DFT results

PBEsol run on tin(IV) oxide (space group No. 122) finished: mean atomic volume = 22.0 Å^3/atom; vs measured: SnO2 (P42/mnm): volume = 11.91 Å³/atom (diffraction)
rigid-ion Morse (force field) run on ZrO2 (space group P42/nmc), -4.5% biaxial strain in the (100) plane (remark: doubtful) finished: mean atomic volume = 10.4 Å^3/atom; vs measured: unstrained ZrO2 (P42/nmc): volume = 11.16 Å³/atom (diffraction)